Calculated properties

- Pt2S2SnTe4 (space group C2/m): r2SCAN+D3(BJ) ρ 8.015 g/cm3, mean nearest-neighbour distance 2.563 Å, length of lattice vector a 13.12 Å, unit-cell parameter b 3.947 Å, cell length c 8.785 Å, angle between the a and c axes of the conventional cell 99.18 deg
- Au2MoNb2 (space group I4/mmm): r²SCAN ρ 13.09 g/cm3, mean nearest-neighbour distance 2.809 Å, length of lattice vector a 3.345 Å, cell length c 15.32 Å, average Mo-site bond length (14 nearest neighbors) 2.990 Å
- CNb3 (space group Cmcm): r²SCAN ρ 8.338 g/cm3, mean nearest-neighbour distance 2.399 Å, length of lattice vector a 3.257 Å, unit-cell parameter b 9.406 Å, cell length c 7.560 Å, average first-shell bond length around the Nb site 2.772 Å
- SrLaRu2Ge2 (space group P4mm): r²SCAN ρ 6.979 g/cm3, mean nearest-neighbour distance 2.706 Å, length of lattice vector a 4.358 Å, cell length c 7.192 Å, average La-site bond length (9 nearest neighbors) 3.141 Å
- S4Se4Sn2TaZr (space group C2/m): r2SCAN+rVV10 ρ 5.677 g/cm3, mean nearest-neighbour distance 2.594 Å, length of lattice vector a 25.02 Å, unit-cell parameter b 3.643 Å, cell length c 6.326 Å, angle between the a and c axes of the conventional cell 104.6 deg
- As2Ga3InN2 (space group Pm): r²SCAN ρ 5.961 g/cm3, mean nearest-neighbour distance 2.133 Å, length of lattice vector a 6.074 Å, unit-cell parameter b 3.605 Å, cell length c 6.387 Å, angle between the a and c axes of the conventional cell 91.38 deg
- La2LuO6Sc (space group P2_1/c): HSE ρ 7.063 g/cm3, mean nearest-neighbour distance 2.174 Å, length of lattice vector a 5.734 Å, unit-cell parameter b 5.907 Å, cell length c 10.02 Å, angle between the a and c axes of the conventional cell 124.7 deg
- CsRbCa2Sb2 (space group P4mm): r²SCAN ρ 3.516 g/cm3, mean nearest-neighbour distance 3.405 Å, length of lattice vector a 5.432 Å, cell length c 8.678 Å, average Sb-site bond length (4 nearest neighbors) 3.176 Å
- AgInO4Zn2 (space group I-42m): r²SCAN ρ 6.296 g/cm3, mean nearest-neighbour distance 2.033 Å, length of lattice vector a 4.758 Å, cell length c 9.728 Å, average O-site bond length (4 nearest neighbors) 2.085 Å
- BiCl6MgTl (space group P312): HSE ρ 3.738 g/cm3, mean nearest-neighbour distance 2.631 Å, length of lattice vector a 6.848 Å, cell length c 7.114 Å, average Bi-site bond length (6 nearest neighbors) 2.719 Å
- AlNaSe2SnTe2 (space group C2): r²SCAN ρ 4.133 g/cm3, mean nearest-neighbour distance 2.554 Å, length of lattice vector a 9.566 Å, unit-cell parameter b 10.23 Å, cell length c 6.489 Å, angle between the a and c axes of the conventional cell 132.6 deg
- AgCuGeHgSe3Te (space group P1): r²SCAN ρ 6.427 g/cm3, mean nearest-neighbour distance 2.489 Å, length of lattice vector a 5.997 Å, unit-cell parameter b 6.049 Å, cell length c 7.120 Å, Ag–neighbour distance averaged over the 4 closest atoms 2.666 Å
- disodium peroxide (space group P6_3/mmc): r²SCAN ρ 2.669 g/cm3, mean nearest-neighbour distance 1.965 Å, length of lattice vector a 3.673 Å, cell length c 8.306 Å, average first-shell bond length around the O site 1.558 Å; vs experimental value: NaO (hexagonal, P-62m): density 2.6 g/cm³
- AlGaIn2P4 (space group P3m1): r²SCAN ρ 4.059 g/cm3, mean nearest-neighbour distance 2.429 Å, length of lattice vector a 4.008 Å, cell length c 13.24 Å, average P-site bond length (4 nearest neighbors) 2.465 Å
- Au2BInS4 (space group I-4): HSE ρ 6.780 g/cm3, mean nearest-neighbour distance 2.152 Å, length of lattice vector a 5.535 Å, cell length c 10.36 Å, average Au-site bond length (4 nearest neighbors) 2.527 Å
- BaPbTe2 (space group R-3m): r²SCAN ρ 6.315 g/cm3, mean nearest-neighbour distance 3.365 Å, length of lattice vector a 4.813 Å, cell length c 23.59 Å, average Pb-site bond length (6 nearest neighbors) 3.325 Å
- Au3C6K2Na (space group C2/m): r²SCAN ρ 4.859 g/cm3, mean nearest-neighbour distance 1.834 Å, length of lattice vector a 11.78 Å, unit-cell parameter b 5.847 Å, cell length c 7.797 Å, angle between the a and c axes of the conventional cell 103.4 deg
- HgSnYb (space group P6_3mc): r²SCAN ρ 10.59 g/cm3, mean nearest-neighbour distance 2.964 Å, min. Sn–1NN distance 2.886 Å, maximum distance from Sn to its first-shell neighbors 3.526 Å
- Sc3Rb2CuO6 (space group C2/m): HSE ρ 4.515 g/cm3, mean nearest-neighbour distance 2.139 Å, length of lattice vector a 5.704 Å, unit-cell parameter b 9.645 Å, cell length c 6.263 Å, angle between the a and c axes of the conventional cell 96.62 deg
- GaIr2Mo (space group P4/mmm): GGA-PBEsol ρ 16.16 g/cm3, mean nearest-neighbour distance 2.652 Å, length of lattice vector a 2.814 Å, cell length c 7.141 Å, average Mo-site bond length (12 nearest neighbors) 2.750 Å
- CHfN2Nb2 (space group Immm): r²SCAN ρ 9.900 g/cm3, mean nearest-neighbour distance 2.202 Å, length of lattice vector a 3.184 Å, unit-cell parameter b 4.498 Å, cell length c 9.470 Å, average Nb-site bond length (6 nearest neighbors) 2.246 Å
- Ba2PI (space group R3m): r²SCAN ρ 4.408 g/cm3, mean nearest-neighbour distance 3.322 Å, length of lattice vector a 4.694 Å, cell length c 25.61 Å, average Ba-site bond length (3 nearest neighbors) 3.193 Å; vs experimental value: Ba2PI (anti-α-NaFeO2 type, R-3m): density 4.48 g/cm³
- AlBaSr2 (space group P4mm): GGA-PBEsol ρ 3.338 g/cm3, mean nearest-neighbour distance 3.571 Å, length of lattice vector a 4.058 Å, cell length c 10.26 Å, average Ba-site bond length (13 nearest neighbors) 3.978 Å
- GeVZr (space group I4/mmm): r²SCAN ρ 7.045 g/cm3, mean nearest-neighbour distance 2.659 Å, length of lattice vector a 3.734 Å, cell length c 14.53 Å, average Ge-site bond length (9 nearest neighbors) 2.699 Å; vs experimental value: a = 3.75 Å